perovskite LaLuO3, Sr substitutional on La (SrLa), 1 in 8 by r2SCAN+D3(BJ)-ATM => calculated maximum bandgap in the neighbourhood of the Fermi energy 4.702 eV, calculated E_LUMO − E_HOMO 0.000 eV; vs experimental value: undoped LaLuO3 (perovskite, Pnma): optical gap 5.6 eV
Bi2GeO5 (Cm), N substitutional on O (NO) (site 3 of 4), 1 in 20 by HISS => calculated maximum bandgap in the neighbourhood of the Fermi energy 1.972 eV, calculated E_LUMO − E_HOMO 0.535 eV, net spin magnetization integrated over the cell 1 μ_B, highest spin moment of any atom 0.515 μ_B; vs experimental value: Bi2GeO5 (orthorhombic, Cmc21): optical gap 3.35 eV (powder, nanostructure, from absorption edge near 370 nm, nanosheet microflowers, UV-vis diffuse reflectance)
CaPb4S5 (Immm), neutral S monovacancy (VS) (site 1 of 3), 30-atom cell by DD-RSH-CAM => calculated maximum bandgap in the neighbourhood of the Fermi energy 0.878 eV, calculated E_LUMO − E_HOMO 0.878 eV
ordered Cs1.5K0.5AuP (Pm) by DFT-HSE06 => calculated maximum bandgap in the neighbourhood of the Fermi energy 1.380 eV, calculated E_LUMO − E_HOMO 1.380 eV
MgRhF6 (R-3), Bi substituting for Rh, 1 in 4 by DFT-r2SCAN => calculated maximum bandgap in the neighbourhood of the Fermi energy 1.713 eV
La4Ti3O12 (R-3) by DFT-HSE06 => calculated maximum bandgap in the neighbourhood of the Fermi energy 4.644 eV, calculated E_LUMO − E_HOMO 4.644 eV; vs experimental value: band gap 3.95 eV (powder, diffuse reflectance onset)
VSe (Cmcm), Sn substitutional on vanadium (Sn_V), 1 in 16 by r2SCAN+rVV10 => calculated maximum bandgap in the neighbourhood of the Fermi energy 0.705 eV, calculated E_LUMO − E_HOMO 0.705 eV
rhombohedral LiNbO3 (R3c), Pt substitutional on Li (PtLi), 1 in 14 by DFT-HSE06 (remark: doubtful) => calculated maximum bandgap in the neighbourhood of the Fermi energy 1.492 eV; vs experimental value: undoped LiNbO3 (R3c): band gap 4.0 eV (approximate value)
GeSi15 (Pmm2), neutral Si interstitial, 32-atom cell by DFT-HSE06 => calculated maximum bandgap in the neighbourhood of the Fermi energy 0.802 eV, calculated E_LUMO − E_HOMO 0.000 eV
TiPtS3Se (Cm), neutral S vacancy (site 2 of 3), 36-atom cell by HSE06+D3(BJ) => calculated maximum bandgap in the neighbourhood of the Fermi energy 1.141 eV, calculated E_LUMO − E_HOMO 1.141 eV
GaVO4 (Cmcm), Ge substitutional on Ga (Ge_Ga), 1 in 6 by DFT-HSE06 => calculated maximum bandgap in the neighbourhood of the Fermi energy 3.345 eV, calculated E_LUMO − E_HOMO 0.648 eV, net spin magnetization integrated over the cell 1 μ_B, highest spin moment of any atom 0.426 μ_B
2H-WS2 (P63/mmc), Sn substituting for W, 1 in 8 by HSE06+D3(BJ) => calculated maximum bandgap in the neighbourhood of the Fermi energy 0.629 eV, calculated E_LUMO − E_HOMO 0.000 eV; vs experimental value: undoped WS2 (2H, P63/mmc): band gap 1.35 eV (single crystal, 300 K, indirect, optical absorption)
MgZn5O6 (Pm), neutral F at an interstitial site (F_i), 24-atom cell by DFT-PBEsol => calculated maximum bandgap in the neighbourhood of the Fermi energy 1.147 eV, calculated E_LUMO − E_HOMO 0.000 eV
double perovskite Sr2GdNbO6, Y substitutional on Sr (YSr), 25% Y by MS0 => calculated maximum bandgap in the neighbourhood of the Fermi energy 3.454 eV, calculated E_LUMO − E_HOMO 0.000 eV
CsSrBiBr6 (P312), neutral Br monovacancy (VBr), 27-atom cell by DD-r2SCANH (remark: doubtful) => calculated maximum bandgap in the neighbourhood of the Fermi energy 3.608 eV
Cd3Zn5S5Se3 (Cm), neutral Zn vacancy (site 4 of 5), 32-atom cell by DFT (LDA) => calculated maximum bandgap in the neighbourhood of the Fermi energy 1.155 eV, calculated E_LUMO − E_HOMO 0.000 eV
trirutile NiTa2O6 by B3PW91 => calculated maximum bandgap in the neighbourhood of the Fermi energy 4.331 eV, calculated E_LUMO − E_HOMO 4.331 eV, highest spin moment of any atom 1.708 μ_B; vs experimental value: ordered moment 1.93 μB (for Ni, at 2 K, by neutron diffraction, on a powder)
CdO (Pmmn) by HLE16 => calculated maximum bandgap in the neighbourhood of the Fermi energy 1.649 eV, calculated E_LUMO − E_HOMO 1.649 eV; vs experimental value: CdO (phase not stated): optical gap 2.1 eV (table mostly from optical gaps)
SnSi2Ge3 (P21), Al substitutional on Sn (AlSn), 1 in 4 by DFT-r2SCAN => calculated maximum bandgap in the neighbourhood of the Fermi energy 0.619 eV, calculated E_LUMO − E_HOMO 0.000 eV
ordered Cs1.5Rb0.5CuP (Pm) by DFT-HSE06 => calculated maximum bandgap in the neighbourhood of the Fermi energy 1.574 eV, calculated E_LUMO − E_HOMO 1.574 eV
Ca3V2O8 (C2/m), K substitutional on Ca (K_Ca) (site 1 of 2), 8.33% K by DFT (LDA) => calculated maximum bandgap in the neighbourhood of the Fermi energy 3.281 eV, calculated E_LUMO − E_HOMO 0.000 eV; vs experimental value: undoped Ca3V2O8 (R3c): optical gap 3.55 eV (powder, UV-vis diffuse reflectance onset)
ordered ZnSe0.6Te0.4 (R3m), neutral antisite Se on the Te sublattice (SeTe) (site 1 of 2), 40-atom cell by DFT-HSE06 => calculated maximum bandgap in the neighbourhood of the Fermi energy 1.494 eV, calculated E_LUMO − E_HOMO 1.494 eV
Ca3AsClBr2 (P4/mmm), Sb substitutional on As (SbAs), 1 in 4 by rev-vdW-DF2 => calculated maximum bandgap in the neighbourhood of the Fermi energy 1.569 eV, calculated E_LUMO − E_HOMO 1.569 eV
Sn3GeSe4 (Pm) by DFT-HSE06 => calculated maximum bandgap in the neighbourhood of the Fermi energy 1.031 eV, calculated E_LUMO − E_HOMO 1.031 eV